Computed values

| Formula | Space group | Case | Functional | Remark | Result | experiment |
|---|---|---|---|---|---|---|
| VAsSiO | Pmma | on the lattice of CrAsSiO | SOGGA11 | - | net moment 0.33 μB/atom | - |
| Sb3S4 | C2/m | - | r2SCAN+rVV10 | - | mean distance from the Sb site to its 6 nearest neighbours 2.857 Å | - |
| gamma-TeO2 | P212121 | +2% uniaxial strain along [001] | DSH+SOC | - | calculated smallest direct gap 5.503 eV; median energy of the optical transitions 8.946 eV | unstrained TeO2 (alpha-TeO2 (paratellurite), P41212): smallest direct gap = 3.79 eV (powder, diffuse reflectance spectroscopy) |
| Ga4PBi3 | R3m, no. 160 | on the lattice of Ga4AsBi3 | MS0 | - | density of states within about 0.2 eV of the Fermi level 0.112 states/eV per atom | - |
| InB3NP3 | Pm, no. 6 | at 12 GPa | DFT (LDA) | - | calculated band gap 0.00 eV | - |
| AgH4WNSe4 | I-4, no. 82 | on the lattice of AgH4WNS4 | r2SCAN+D3(BJ) | - | calculated smallest direct gap 1.577 eV | - |
| Ti3W2Rh | I4/mmm, no. 139 | I4/mmm order with 67% unlike pairs | MS2 | doubtful: it includes the strain energy of another functional's geometry | energy relative to the P4/mmm order 14.27 meV/atom | - |
| InGa5Te3Se3 | Cm, no. 8 | - | HSE06+D3(BJ) | - | calculated band gap 1.69 eV | - |
| HfO2 | Pca2_1, no. 29 | -0.75% uniaxial strain along [001] | B1WC | - | calculated band gap 5.82 eV | unstrained HfO2 (amorphous): band gap = 5.7 eV (electron energy loss spectroscopy) |
| Co3Pt2 | P-3m1 | +0.75% biaxial strain in the (0001) plane | WC | - | net moment 1.09 μB/atom | - |
| CrRu2Ni9 | P4/mmm, no. 123 | - | DFT-r2SCAN | - | density 9.411 g/cm³; mean distance to the nearest neighbour 2.521 Å; lattice constant a 3.586 Å; lattice constant c 10.73 Å; mean distance from the Ru site to its 12 nearest neighbours 2.535 Å | - |
| GeS2 | I-42d, no. 122 | - | DFT-HSE06 | - | lattice constant a 5.732 Å; lattice constant c 9.013 Å; density 3.068 g/cm³; mean distance to the nearest neighbour 2.226 Å; shortest distance from S to its first shell of neighbours 2.226 Å; longest distance from S to its first shell of neighbours 2.226 Å | a = 5.48, c = 9.143 Å (diffraction); GeS2 (orthorhombic, Fdd2): density = 2.94 g/cm³ (287 K) |
| MgPd4Au4 | I4/mmm, no. 139 | - | PET-OMat-S (machine-learned potential) | - | shear modulus (Hill average) 41.89 GPa; Young's modulus (Hill average) 114.1 GPa; elastic constant C11 210.1 GPa; elastic constant C12 87.71 GPa; elastic constant C13 118.2 GPa; elastic constant C33 167.4 GPa | - |
| NiO | R-3m, no. 166 | +1.5% uniaxial strain along [1-100] | DFT-HSE06 | - | largest spin moment on one atom 1.667 μB | unstrained NiO (rhombohedral, R-3m): ordered moment = 2 μB (for Ni, neutron diffraction) |
| HfTiTl4Al6 | Amm2, no. 38 | - | DFT-PBEsol | - | volume 20.2 Å³/atom | - |
| sigma-phase Ta2Al | - | +3.6% biaxial strain in the (110) plane, other dimensions held | DFT-r2SCAN | - | mean distance to the nearest neighbour 2.726 Å; shortest distance from Ta to its first shell of neighbours 2.672 Å; longest distance from Ta to its first shell of neighbours 3.444 Å | - |
| Ca4Zn2N2BiSb | P4/mmm, no. 123 | - | DFT-r2SCAN | - | lattice constant a 7.114 Å; lattice constant c 4.044 Å; density 5.273 g/cm³; mean distance to the nearest neighbour 2.460 Å; shortest distance from Bi to its first shell of neighbours 3.253 Å; longest distance from Bi to its first shell of neighbours 3.557 Å | - |
| Cs2PdHgBr6 | I4/mmm, no. 139 | -3% uniaxial strain along [100] | evGW0@PBEsol | - | calculated smallest direct gap 2.540 eV | - |
| CdZn4S2Se3 | R3m, no. 160 | - | DFT-PBEsol | - | hole mass (harmonic mean over directions) 0.255 m_e | - |
| C14H12F4At2N2 | P21/c | - | r2SCAN-L | doubtful | mean electron mass 3.08 m_e | - |
| Li2MnZrSe4 | P2/m, no. 10 | spins alternating (100) planes | DFT-r2SCAN | - | density 4.829 g/cm³; mean distance to the nearest neighbour 2.704 Å | - |
| Ti2MoRuN4 | P-6m2 | - | DFT-PBEsol | - | lowest optical phonon at the zone centre (negative if imaginary) -35.72 cm⁻¹ | - |
| La2AgN2O | C2/m, no. 12 | - | DFT-PBEsol | - | mean distance from the N site to its 2 nearest neighbours 2.010 Å | - |
| GaAlPSb | Pmc2_1, no. 26 | on the lattice of GaAlAsSb | DFT-PBEsol | - | shear modulus (Hill average) 34.92 GPa; Young's modulus (Hill average) 84.83 GPa; Poisson's ratio (Hill average) 0.214; longitudinal speed of sound in a polycrystal 4.890 km/s; transverse speed of sound in a polycrystal 2.948 km/s; elastic Debye temperature 328.6 K | - |